First-principles data

crystal  symmetry  case  measured  theory  remark  result
Ge$_2$SiN$_4$(010)  P2$_1$/m  7.6 Å film  -  MACE-MPA-0 (machine-learned potential)  -  surface energy 2.01 J/m2
BC$_2$N(110)  P222$_1$  5.1 Å film  -  MS2  -  ionization energy 5.78 eV
YScInN3  I4mm  (110) surface, 9.5 Å film  -  SevenNet-0 (machine-learned potential)  -  surface energy 0.77 J/m2
Ta$_3$Sb  Pm$\bar{3}$n  -  -  GGA-PBE  -  electronic density of states near the Fermi level (within about 0.4 eV) 0.474 states/eV per atom; arithmetic mean of the Voigt and Reuss shear moduli 83.37 GPa; isotropic Young's modulus in the Voigt–Reuss–Hill (VRH) scheme 217.9 GPa; C11 358.3 GPa; C12 103.3 GPa; C44 62.33 GPa
La$_2$SO$_6$(001)  C2/c  7.9 Å film  -  MACE-MPA-0 (machine-learned potential)  -  surface energy 0.87 J/m2
Ge$_7$Si$_3$  Cm  As$_{Ge}$ (site 1 of 7), 1 in 21  -  DFT-LDA  -  substitutional energy 0.63 eV
CaTiN$_2$  I$\bar{4}$2d  -  -  vdW-DF-C09  -  heat of formation -1.82 eV atom⁻¹
Ga$_4$Al$_2$As$_5$Sb  P3m1  As$_{Ga}^{×}$ (site 4 of 4), 36-atom cell, from the pure elements  -  GGA-PBE  -  formation energy E$_f$ 1.75 eV
SrCaOsH$_6$(110)  F$\bar{4}$3m  10.4 Å film  -  HSE06@PBE  -  calculated direct band gap 3.054 eV
beta-Ge$_3$N$_4$(0001)  -  4.6 Å film  -  HSE06@PBE  -  ionization energy 6.91 eV
ZrWC$_2$  P$\bar{6}$m2  -  -  GGA-PBEsol  -  lattice parameter along the a axis 3.038 Å; c 5.783 Å; ρ 10.74 g cm⁻³; mean nearest-neighbour distance 2.233 Å; shortest nearest-neighbor distance 2.191 Å
GaAlP$_2$(11$\bar{2}$0)  P3m1  5.8 Å film  -  TPSS  doubtful: it includes the strain energy of another functional's geometry  surface energy 0.79 J/m2
NbP  I4$_1$md  -  band gap 0 eV (non-centrosymmetric tetragonal, metallic, no gap)  PBEsol0  -  calculated E$_{gap}$ 0.00 eV
TaNbAl6  C2/m  (010) surface, 5.7 Å film  -  r2SCAN meta-GGA  -  electronic density of states near the Fermi level (within about 0.2 eV) 0.557 states/eV per atom
Hf2SnSO5  -  sheet  -  GGA-PBEsol  doubtful  hole effective mass (harmonic mean over directions) 0.404 mₑ
SnPb$_2$Ge$_3$  I$\bar{4}$m2  Ge$_{Sn}^{×}$, 30-atom cell, from the pure elements  -  GGA-PBEsol  -  formation energy E$_f$ 0.17 eV